Calculated properties

| compound | space group | system | functional | volume [Å³/atom] | measured |
|---|---|---|---|---|---|
| GeSiCSn | No. 156 | under 5 GPa | MS-B86bl | 17.9 | - |
| Si7Ge9 | No. 156 | +1.6% axial strain in the [0001] direction | Tersoff (force field) | 21.7 | - |
| HfZrAu2 | Pmmm | - | PET-OMAD-S (machine-learned potential) | 18.7 | - |
| HgZnNi2Pt8 | No. 139 | - | DFT-r2SCAN | 14.8 | - |
| Zr6SeS3 | No. 38 | - | HSE06+D3(BJ) | 18.7 | - |
| A15 Cr3Si | - | - | r2SCAN-L | 11.2 | volume 11.81 Å³/atom (diffraction) |
| Rh2In2Sn | P-3m1 | - | optB86b-vdW | 19.2 | - |
| Al3Cu2Ca | No. 191 | - | GAM | 16.8 | - |
| W2P3 | P-6m2 | - | LAK | 15.9 | - |
| ScSi2 | No. 191 | - | PBEsol+U | 16.5 | volume 15.02 Å³/atom (diffraction) |
| Zn5SSe3Te | No. 160 | - | SevenNet-l3i5 (machine-learned potential) | 24.1 | - |
| GaY2 | No. 140 | - | DFT-r2SCAN | 27.2 | - |
| ZnRuZrHf | No. 139 | - | HISS | 17.5 | - |
| CdLiNaI4 | No. 10 | - | DFT-r2SCAN | 34.3 | - |
| NbMoSi2 | Imm2 | - | DFT-HSE06 | 15.7 | - |
| AgNi3Fe2 | No. 123 | - | MS1 | 12.0 | - |